[DFT-PBE] LaCu2 (11-20) (P6/mmm, No. 191), 6.4 Å slab: surface energy = 1.32 J/m2
[PET-MAD-S 1.6 (machine-learned potential)] Au3Cu (Pm-3m), (111) surface, 9.2 Å film: surface energy = 0.97 J/m2
[vdW-DF-C09] ScCl3 (scandium chloride) (R-3, No. 148), 2D form, 1 ML: electron affinity = 4.20 eV
[revPBE] TaWMo2Si8 (Cmm2), (010) surface, 7.9 Å film: density of states within about 0.2 eV of the Fermi level = 0.440 states/eV per atom
[HSEsol] BiSbSe3 (R3m, No. 160), 2D form, 3L (remark: doubtful): ionization potential = 5.68 eV
[CHGNet 0.3.0 (machine-learned potential)] B1 chromium nitride (110), 4.3 Å slab (remark: not the ground state): surface energy = 0.95 J/m2
[PBEsol+D3(BJ)] ordered AlAs0.5P0.5 (P3m1, No. 156), neutral missing As atom (site 2 of 3), cell size N_atoms = 48 (remark: doubtful: the moment doesn't fit the electron count, so bands are partly filled on this k-mesh): net spin moment of the cell = 0.771 μB, largest spin moment on one atom = 0.050 μB
[DFT-PBE] TiNbCo4 (F-43m, No. 216), neutral Co-on-Ti antisite, cell size N_atoms = 24 (remark: doubtful): net spin moment of the cell = 7.903 μB
[DFT-HSE06] SiGe2N4 (P21/m): calculated widest gap near the Fermi level = 4.341 eV, calculated gap between filled and empty levels = 4.341 eV
[PET-OMAD-S (machine-learned potential)] TaNbO5 (010) (P2_1/m, No. 11), 3.8 Å slab: surface energy = 0.61 J/m2
[DFT-PBE] ordered Sn0.2Si0.8C (P3m1, No. 156): lattice constant a = 3.194 Å, lattice constant c = 13.14 Å
[optB88-vdW] orthorhombic palladium disulfide, 2D form, 1 ML: calculated band gap = 1.12 eV [measured: bulk PdS2 (Pbca): band gap 0.7 eV]